| formula | space group | theory | volume [Å³/atom] | measured |
|---|---|---|---|---|
| MnFeAl2 | Pmmm | DFT (r2SCAN) | 13.2 | - |
| GeN₂H₂ | #43 | DFT (r2SCAN) | 10.1 | - |
| VK₂O₃ | #63 | r²SCAN+U+rVV10 | 15.1 | - |
| MnFeSbO6 | P42nm | r²SCAN+rVV10 | 10.3 | - |
| VO (vanadium monoxide) | #156 | r²SCAN+U | 10.2 | VO (Fm-3m): volume 8.57 Å³/atom (diffraction) |
| CuRe₂Nb₃Ti₂ | #123 | DFT (r2SCAN) | 15.9 | - |
| Fe2MoO6 | P42/mmc | DFT (PBE) | 33.5 | - |
| CsCl-type lead(II) selenide | - | DFT (PBE) | 27.1 | PbSe (Fm-3m): volume 28.45 Å³/atom (120 K, diffraction) |
| AuNaF₂ | #180 | hybrid DFT (HSE06) | 24.6 | - |
| Ta₃C₂ | #70 | DFT (PBE) | 13.0 | - |
| ScLiCs₂I₆ | #225 | r²SCAN+rVV10 | 39.5 | - |
| H₂SO₄ (sulfuric acid) | #15 | r²SCAN+D4 | 10.6 | volume 11.15 Å³/atom (diffraction) |
| MgCa₅B₂N₆ | #25 | DFT (r2SCAN) | 14.1 | - |
| Co₂MnTa | #225 | DFT (r2SCAN) | 13.2 | - |
| Sr2GdTaO6 | P21/c | DFT (r2SCAN) | 14.3 | - |
| Hf4SnB4S | P-6m2 | DFT (PBE) | 13.7 | - |
| Ru₃NaP₃ | #139 | r²SCAN+rVV10 | 15.9 | - |
| LuCsF₄ | #69 | DFT (r2SCAN) | 17.7 | - |
| VC (vanadium monocarbide) | #194 | DFT (r2SCAN) | 8.9 | VC (Fm-3m): volume 9.14 Å³/atom (diffraction) |
| Mn₄WB₅ | #88 | DFT (r2SCAN) | 9.0 | - |
| Ta₂TiCo₂Te₄ | #164 | r²SCAN+rVV10 | 21.5 | - |
| AlNaRb₂Sb₂ | #72 | DFT (PBE) | 35.6 | - |
| Rh₅MnSc₂B₂ | #127 | DFT (r2SCAN) | 13.3 | volume 13.43 Å³/atom (diffraction) |
| AsSeS | #152 | DFT (r2SCAN) | 30.1 | - |
| AlZnRbF₆ | #74 | DFT (r2SCAN) | 14.0 | - |
| Lu4Ta2O11 | Cm | DFT (PBE) | 12.4 | - |
| Ti₂O₃F | #38 | DFT (r2SCAN) | 10.9 | - |
| Cr₂Fe₄Ba₂O₁₁ | #167 | r²SCAN+U | 14.1 | - |
| LaKCs₂As₂ | #72 | DFT (r2SCAN) | 41.9 | - |
| Mn5O8 | C2/m | r²SCAN+U | 10.5 | volume 10.42 Å³/atom (diffraction) |
| CoRuP | F-43m | DFT (r2SCAN) | 12.7 | - |
| Mn₃Br₅ | #11 | r²SCAN+U | 28.8 | - |